DFT results

formula & space group & case & experimental value & functional & mean atomic volume [Å3/atom] \\
\hline
PdBr$_2$ (palladium bromide) & No. 15 & - & volume = 27.39 Å³/atom (diffraction) & rev-vdW-DF2 & 27 \\
KNaH$_2$O$_2$ & No. 6 & - & - & PBE & 15 \\
HfZrSnSiO$_8$ & No. 25 & 2 + 2 superlattice & - & MACE-MPA-0 (machine-learned potential) & 12 \\
HfZrW$_2$N$_4$ (hafnium zirconium tungsten nitride) & No. 187 & 2 + 2 superlattice & - & MACE-MPA-0 (machine-learned potential) & 11 \\
2H-WSe$_2$ & - & - & volume = 20.15 Å³/atom (diffraction) & GFN1-xTB (tight binding) & 19 \\
MoWAl$_2$N$_4$ (molybdenum tungsten aluminum nitride) & No. 156 & 2 + 2 superlattice & - & SevenNet-l3i5 (machine-learned potential) & 11 \\
NaLiSb$_2$Se$_4$ & No. 25 & 1 + 1 superlattice & - & PBE & 25 \\
AlGaPAs & No. 25 & 1 + 1 superlattice & - & MACE-MPA-0 (machine-learned potential) & 22 \\
Li$_2$Mg$_2$BiAs (lithium magnesium bismuth arsenide) & No. 11 & 2 + 2 superlattice & - & PET-OMat-S (machine-learned potential) & 20 \\
ordered RuGe$_{0.5}$Si$_{0.5}$ & No. 4 & - & - & MACE-MPA-0 (machine-learned potential) & 14 \\
RuOs intermetallic & No. 187 & 1 + 1 superlattice & - & PET-OMat-S (machine-learned potential) & 14 \\
LiCdB$_2$ (lithium cadmium boride) & No. 187 & 3 + 3 superlattice & - & PBEsol & 12 \\
BaSrHf2O6 & Fm-3m & - & - & r2SCAN & 14 \\
Pt$_2$NiPdGe$_4$ (platinum nickel palladium germanide) & No. 6 & 1 + 1 superlattice & - & PBE & 16 \\
zinc-blende GaN & No. 216 & - & GaN (P63mc): volume = 11.52 Å³/atom (diffraction) & MACE-MPA-0 (machine-learned potential) & 12 \\
NiVPt intermetallic & No. 129 & 1 + 1 superlattice & - & MACE-MPA-0 (machine-learned potential) & 15 \\